We ran PBEsol on tetragonal NbSi₂ (No. 139) (fixed WSi₂ cell) (remark: without LO-TO splitting) and found that its highest Γ-point phonon frequency is 397 cm^-1.
When a two-dimensional crystal of SnMoS₄ is calculated with SevenNet-l3i5 (machine-learned potential), the ΔE_f is -0.4 eV atom⁻¹.
When BaTiO3 (Amm2) (+4.5% uniaxial strain along [100], other dimensions held) is calculated with PBE, the mean nearest-neighbour distance is 2.083 Å, the shortest Ti–X distance (X in the first shell) is 1.844 Å and the maximum first-shell bond length around titanium is 2.265 Å.
We ran LDA on chalcopyrite AgGaTe₂ and found that its second-order elastic constant C33 is 67.20 GPa, its second-order elastic constant C44 is 26.66 GPa, its Poisson's ratio (Voigt–Reuss–Hill average) is 0.336, its polycrystalline P-wave velocity is 3.616 km/s, its transverse sound velocity v_t of the polycrystalline aggregate is 1.797 km/s and its elastic Debye temperature θ_D is 194.6 K. In the lab, it shows a longitudinal speed of sound of 2.99 km/s and a Debye temperature of 212 K (chalcopyrite).
When Sn3Si5 (P-43m) (+2.4% uniaxial strain along [111]) is calculated with GFN1-xTB (tight binding), the wavenumber of the lowest-lying optical phonon at the Brillouin zone centre (negative if imaginary) is 45.84 cm^-1.
We ran PET-OMat-S (machine-learned potential) on trigonal Zn₂SnS₃ (No. 164) and found that its arithmetic mean of the Voigt and Reuss shear moduli is 28.18 GPa, its Hill-averaged Young's modulus is 74.34 GPa, its second-order elastic constant C11 is 102.4 GPa, its second-order elastic constant C12 is 50.95 GPa, its second-order elastic constant C13 is 47.45 GPa and its second-order elastic constant C33 is 120.4 GPa.
We ran PBE on monoclinic NaOH (No. 11) (uniaxial strain ∥ [100]: -3%) and found that its energy relative to the unstrained structure is 2.609 meV atom⁻¹ and its uniaxial stress (tension positive) is -2.324 GPa.
When rhombohedral TiBiFe₂O₆ (No. 146) (at 12 gigapascals) is calculated with PBEsol, the net magnetic moment μ is 0.0 μB/atom.
When monoclinic LiBiZrTiO₆ (No. 8) is calculated with WC, the electron effective mass is 2.27 mₑ.
When PtAsF (P3m1) (at 2 GPa) is calculated with GW (G₀W₀@PBE), the computed energy gap is 0.8 eV.
We ran PBE+U on rhombohedral KLi₆VO₆ (No. 166) and found that its a is 8.131 Å and its lattice constant c is 7.114 Å.
We ran PBE on monoclinic GeSi₅N₈ (No. 6) (sheared by +1.12% between the [001] and [010] axes) and found that its directional harmonic mean hole mass ⟨1/m_h*⟩⁻¹ is 1.103 mₑ, its energy relative to the unstrained structure is 0.402 meV atom⁻¹ and its shearing stress (τ) is 1.027 GPa.
When monoclinic AuGaSSe (No. 8) ((001)-plane biaxial strain: -1%) is calculated with PBE+D3(BJ), the volume per atom is 21 A^3/atom.
When ε-InSe (P-6m2) is calculated with PBEsol+D3(BJ), the computed min. direct gap is 0.286 eV. Experimentally, it has a band gap of 1.31 eV (4 K, near-band-edge photoluminescence peak).
We ran PW91 on tetragonal HfTiO₄ (No. 125) (starting space group: Pban) and found that its total energy with respect to the P4/nbm structure is 0.000 meV atom⁻¹.
When monoclinic Nb₄CN₃ (No. 12) (P3̄m1 site ordering) is calculated with PBEsol, the near-Fermi-level density of states (DOS, window half-width ≈ 0.4 eV) is 0.310 states/eV per atom.
We ran HSE06@PBE on AgLiTaNbO6 (R3) (on the lattice of NaLiTaNbO6) and found that its computed min. direct gap is 4.549 eV.
We ran PW91 on cubic InWO₃ (No. 221) (initial space group R3̄c) and found that its computed energy gap is 0.0 eV.
When orthorhombic HfGe₂SiO₈ (No. 44) (at 4 gigapascals) is calculated with r2SCAN, the directional harmonic mean hole mass ⟨1/m_h*⟩⁻¹ is 1.492 mₑ.
We ran PBEsol on orthorhombic SnSi₃C₂Ge₂ (No. 25) ((001)-plane biaxial strain: +0.8%) and found that its near-Fermi-level density of states (DOS, window half-width ≈ 0.2 eV) is 0.293 states/eV per atom and its average in-plane stress (σ_xx + σ_yy)/2 (tensile > 0) is 1.035 GPa.
We ran PBE on cubic FeCo₃ (No. 221) and found that its calculated density is 8.688 g/cm^3, its mean nearest-neighbour distance is 2.505 Å, its a is 3.543 Å and its average of the 12 shortest interatomic distances from the Fe site is 2.505 Å.
We ran CHGNet 0.3.0 (machine-learned potential) on beta-quartz GeO2 (P6222) and found that its wavenumber of the lowest-lying optical phonon at the Brillouin zone centre (negative if imaginary) is -76.20 cm^-1.
We ran PBEsol on monoclinic Pb₃ZrTi₂O₉ (No. 6) ((010)-plane biaxial strain: +2%) (remark: doubtful) and found that its maximum first-shell bond length around titanium is 2.304 Å.
When cubic ScTiIr₄ (No. 216) is calculated with PBEsol, the ΔE_f is -0.5 eV atom⁻¹.